Simulation summary

Formula	Space group	System	Functional	Remark	Result	measured
Sr₂PdO₃	Immm	-	r2SCAN+rVV10	-	net spin moment 0.0 μB per atom	-
BiRhSe	P213	-	DFT-HSE06	-	calculated Eg^dir 1.03 eV	-
β-GaAlO₃	-	-	DFT-HSE06	-	minimum vertical separation between the two lowest conduction bands near the CBM (HSE06, up to 5 eV) 2.37 eV	-
WPtSi₄(100)	Cmce	-	DFT-r2SCAN	-	specific surface energy 1.4 J m-2	-
Ca₄Tc₅O₂₀	I4₁/a	-	DFT-r2SCAN	-	heat of formation -2.1 eV/atom	-
SnVO₃(PO₄)	P1̄	-	r2SCAN+rVV10	-	heat of formation -2.3 eV/atom	-
ZnF₂	P2₁/m	-	DFT-HSE06	-	atomic volume 12 Å³ per atom	ZnF2 (P42/mnm): volume 11.56 Å³/atom (diffraction)
Hf₂CI₂	P3̄c1	-	r2SCAN+rVV10	-	net spin moment 0.0 μB per atom	-
NH₄Cd₂ClF₄	Pnma	-	r2SCAN+rVV10	-	atomic volume 11 Å³ per atom	-
Na₂ThMoO₆	Pna2₁	-	DFT-r2SCAN	-	heat of formation -2.7 eV/atom	-
HgCd₂ZnO₄	Pc	-	DFT-r2SCAN	-	atomic volume 15 Å³ per atom	-
Ti2WAl	Fm-3m	(100) surface	DFT-r2SCAN	-	specific surface energy 2.6 J m-2	-
Mn₃AlN	Pm3̄m	-	r2SCAN+rVV10	-	rigidity modulus 88 GPa; Young's modulus E 218 GPa	-
YBi₂ScO₈(010)	P2/c	-	HSE06, as a correction to r2SCAN+rVV10	about 1.6 eV less on a face of like energy	HSE06 ionization potential 8.84 eV; hybrid-functional (HSE06) electron affinity at the most stable facet 6.49 eV	-
K₃Fe₂Co₁₀As₃₆	P3̄	-	DFT-PBEsol	-	atomic volume 16 Å³ per atom	-
Li2BeNb2O5	R3m	-	DD-r2SCANH with spin-orbit coupling	-	calculated Eg 2.7 eV	-
Pb₃O₂(OH)₂·H₂O	P4₂/nmc	-	DFT-HSE06	-	calculated Eg^dir 4.04 eV	-
Pd₂PtCu₄	R3̄m	-	DFT-r2SCAN	-	rigidity modulus 69 GPa; Young's modulus E 184 GPa	-
Li₈Ag₃₁AuF₄₀(001)	P1	-	DFT-r2SCAN	may be polar	specific surface energy 0.4 J m-2	-
PbSbF₇	P1̄	-	DFT-HSE06	-	calculated Eg 5.4 eV	-
Cu₃Si₂(011̄2)	R3̄m	-	DFT-r2SCAN	-	E_vac − EF 4.2 eV	-
In₂TiO₃	Pnma	-	DFT-r2SCAN	with most of the surface rearranged	Wulff-shape surface energy Σγ_hkl A_hkl/ΣA_hkl 0.24 J m-2; fraction of the Wulff shape covered by the predominant {hkl} family 75 %; equilibrium crystal shape (ECS) flatness 1.28; elongation of the Wulff shape 1.67; sphericity Ψ of the equilibrium particle shape 0.81; formation energy of a 5-nanometer particle -2.029 eV/atom	-
SrPtZn	P6₃/mmc	-	DFT-r2SCAN	-	mass density 8.20 g/cm^3; ΔE vs. competing phases -33 meV/atom; cohesive energy 3.76 eV/atom; D(EF) 0.36 per eV per atom	-
BAsO3	P-3	-	r2SCAN+rVV10	-	heat of formation -1.8 eV/atom	-
Cs₇Zn₁₂GaSe₁₆(111)	P1	-	r2SCAN+rVV10	-	specific surface energy 0.4 J m-2	-
CsCu₆O₈	Cmmm	-	DFT-r2SCAN	-	heat of formation -0.8 eV/atom	-
ScHfN2	R-3m	-	DFT-PBEsol	-	mass density 9.28 g/cm^3; ΔE vs. competing phases -3 meV/atom; D(EF) 0.22 per eV per atom	-
HfNi₃Cu₂	R3m	-	DFT-r2SCAN	-	net spin moment 0.0 μB per atom	-
VSi₂O₆	P1̄	-	r2SCAN+U	-	K0 46 GPa	-
TiTa₂O₃	P4/mmm	-	DFT-r2SCAN	-	atomic volume 12 Å³ per atom	-
Mg₅TeSe₃S	R3m	-	r2SCAN+rVV10	-	atomic volume 21 Å³ per atom	-
CsLa₅Ni₁₂Ge₁₂	P4/mmm	-	DFT-r2SCAN	-	elongation of the Wulff shape 1; equilibrium crystal shape (ECS) flatness 3.71; fraction of the Wulff shape covered by the predominant {hkl} family 65 %; Wulff-shape surface energy Σγ_hkl A_hkl/ΣA_hkl 0.58 J m-2; formation energy of a 5-nanometer particle -0.450 eV/atom; sphericity Ψ of the equilibrium particle shape 0.69	-